## La3Mn2N5 (Immm)
r²SCAN with spin-orbit coupling in second variation results
orbital magnetic moment of the most magnetic atom (r2SCAN): -0.009 Bohr magnetons

## Sr2NiIrO6 (C2/m)
r²SCAN+U results
crystal density: 7.12 g/cc
decomposition energy ΔE_d (compound minus competing phases): -38 meV/atom

## AgS (Cmce)
r²SCAN+rVV10 results
net magnetic moment μ: 0.00 μ_B/atom

## LiSr6Ca4Cr6O26 (P-3)
DFT-r2SCAN results
E_form: -2.67 eV per atom

## Ti4MnInGaAl (Pmmm), (101) surface plane
DFT-r2SCAN results
surface energy σ: 1.74 J m-2

## Bi2S5 (P2_1)
r²SCAN+rVV10 results
E_form: -0.30 eV per atom

## CaTcN2 (I-42d)
DFT-r2SCAN results
E_form: -0.54 eV per atom

## Sr2ZnCoO4 (Cmc2_1)
r²SCAN+U results
net magnetic moment μ: 0.00 μ_B/atom

## Lu2Bi3 (P4/nmm)
r²SCAN+rVV10 results
E_form: -0.61 eV per atom

## La2PNSe4 (P2_1)
r²SCAN+rVV10 results
crystal density: 5.65 g/cc
decomposition energy ΔE_d (compound minus competing phases): 100 meV/atom
atomisation energy per atom: 4.98 eV per atom

## Ni4Pd5Cu (P4/mmm)
DFT-r2SCAN results
remark: the magnetic order is undecided
maximum local magnetic moment: 0.93 Bohr magnetons
J_s: 0.37 T
absolute spin polarisation at the Fermi level: 48 %
ferromagnetic stabilization energy relative to the lowest competing magnetic order: 1 meV per magnetic atom

## LaCo2Cu3 (Cmmm)
DFT-r2SCAN results
bulk modulus B_0: 112 GPa

## zinc-blende strontia
r²SCAN+rVV10 results
mean atomic volume: 21.6 Å3/atom
observed: SrO (Fm-3m): volume 17.19 Å³/atom (298 K, diffraction)

## Sr2HfS4 (Pbam)
r²SCAN+rVV10 results
mean atomic volume: 24.6 Å3/atom

## HfRu5Cu2 (Pma2)
DFT-r2SCAN results
calculated band gap E_g: 0.00 eV

## FeCuAl2 (P4/mmm)
DFT-r2SCAN results
maximum local magnetic moment: 1.30 Bohr magnetons
J_s: 0.00 T
absolute spin polarisation at the Fermi level: 0.00 %
ferromagnetic stabilization energy relative to the lowest competing magnetic order: -88 meV per magnetic atom

## LiZn2CoMn2O8 (C222_1)
r²SCAN+U results
remark: the magnetic order is undecided
maximum local magnetic moment: 2.60 Bohr magnetons
J_s: 0.51 T
ferromagnetic stabilization energy relative to the lowest competing magnetic order: 0.0 meV per magnetic atom

## Co2Al9 (P2_1/c)
DFT-r2SCAN results
bulk modulus B_0: 116 GPa

## SrCe2Se4 (I-42d)
DFT-HSE06 results
calculated E_g (direct): 2.67 eV

## Sr2Be3Sc2B2O11 (I-4m2)
DFT-r2SCAN results
ion-clamped dielectric constant (r²SCAN): 3.37

## Li2ScGa (Fm-3m)
DFT-r2SCAN results
bulk modulus B_0: 53 GPa

## FeCo3 (Immm), (010) surface
DFT-r2SCAN results
surface energy σ: 2.51 J m-2

## RaMn2N2 (I4/m)
DFT-HSE06 results
calculated band gap E_g: 0.00 eV

## BaNb2Co2As4 (P-3m1)
DFT-r2SCAN results
crystal density: 6.77 g/cc
decomposition energy ΔE_d (compound minus competing phases): 103 meV/atom
atomisation energy per atom: 4.58 eV per atom
density of states at the Fermi level: 0.11 per eV per atom